DFT results

compound, symmetry, system, method, remark, result, observed
InGaS2, P-3m1, "nanosheet, 3 monolayers", r²SCAN+D3(BJ), doubtful, ionization potential 6.03 eV, -
B2 ruthenium aluminide, Pm-3m, "(110) slab, thickness t = 8.4 Å", GGA-PBE, -, calculated band gap 0.00 eV, "bulk RuAl (Pm-3m): band gap 0 eV (metallic, no gap)"
HfTiN2, P2/m, "neutral N monovacancy (VN) (site 1 of 4), 24-atom cell, chemical potentials of the pure elements", GGA-PBE, -, formation energy 3.02 eV, -
B2CTe, R3m, "sheet, 1 layer", DFT-LDA, doubtful, work function 4.34 eV, -
Ag2GeS3, Cmc2_1, -, GGA-PBEsol, -, volume 21.6 Å³ per atom, volume 22.06 Å³/atom (diffraction)
anhydrite (calcium sulfate), -, -, SevenNet-0 (machine-learned potential), -, formation energy -2.24 eV per atom, formation enthalpy -1432.7 kJ/mol (298 K)
BiSbSeTe2, P21/m, -, PBE+D3(BJ), -, calculated band gap 0.00 eV, -
MnBiSbTe4, R3m, "sheet, 2 layers", DFT-LDA, -, cleavage energy 0.27 J/m², -
zinc metagermanate ilmenite, -, "(11-20) slab, thickness t = 5.0 Å", r²SCAN, -, calculated smallest direct gap 2.619 eV, -
CdZn2O3, Cm, -, SevenNet-l3i5 (machine-learned potential), -, formation energy -1.26 eV per atom, -
GaAl2P3, I-4m2, "(100) slab, thickness t = 3.9 Å", DFT-LDA, doubtful: it includes the strain energy of another functional's geometry, surface energy 0.90 J/m², -
Al2PAs, R3m, "(11-20) slab, thickness t = 11.8 Å", HSE06@PBE, -, calculated smallest direct gap 2.209 eV, -
half-Heusler ScAuSn, F-43m, -, r²SCAN, doubtful: it includes the strain energy of another functional's geometry, formation energy -0.87 eV per atom, -
wurtzite cadmium telluride, P6_3mc, "(10-10) slab, thickness t = 4.0 Å", PBE0@PBE, -, ionization potential 6.19 eV, CdTe (F-43m): ionisation energy 5.7 eV
lanthanum chloride (LaCl3), P-3, "Br atom occupying a Cl lattice site (BrCl), substitution level 1/18", WC, doubtful: it includes the strain energy of another functional's geometry, substitution energy 0.46 eV, -
B20 manganese monosilicide, P2_13, "(001) slab, thickness t = 11.2 Å", GGA-PBEsol, -, work function 4.36 eV, -
Ba2LaSbO6, C2/m, -, PBE+D3(BJ), -, bulk modulus 117 GPa, -
In8Te2Se5S, Pm, "nanosheet, 1L", PBE0@PBE, -, ionization potential 6.66 eV, -
WGeSi, I4mm, "Bi atom occupying a Si lattice site (BiSi), substitution level 1/9", GGA-PBEsol, -, lattice constant a 3.291 Å; lattice constant c 8.137 Å; mean distance from the doped site to its 10 nearest neighbours 2.776 Å; change in volume per atom 3.702 %, -
NbW2CrP2, P4mm, "(110) slab, thickness t = 6.8 Å", r²SCAN, doubtful, density of states within about 0.2 eV of the Fermi level 0.528 states/eV per atom, -
Pb2SSe, Pmmm, (100) biaxial strain ε = +0.75% (a {110} plane of the underlying cubic structure), B3LYP, -, calculated widest gap near the Fermi level 1.067 eV; calculated gap between filled and empty levels 1.067 eV, "unstrained PbS0.5Se0.5 (alloy, Fm-3m): band gap 0.33 eV (300 K)"
Mg5Zn3O8, R3m, "F atom occupying an O lattice site (FO) (site 3 of 8), 4.17% F doping", r²SCAN+D3(BJ)-ATM, doubtful, net spin moment of the cell 0.360 μB; largest spin moment on one atom 0.014 μB, -
rutile zinc fluoride, -, "Hg atom occupying a Zn lattice site (HgZn), substitution level 1/16", r²SCAN, -, lattice constant a 4.739 Å; lattice constant c 3.160 Å; mean distance from the doped site to its 6 nearest neighbours 2.261 Å; change in volume per atom 2.525 %, -
Sc2InN3, P-3m1, "Mg substituting for In, 1 in 8", AM05, doubtful: it includes the strain energy of another functional's geometry, substitution energy -1.30 eV, -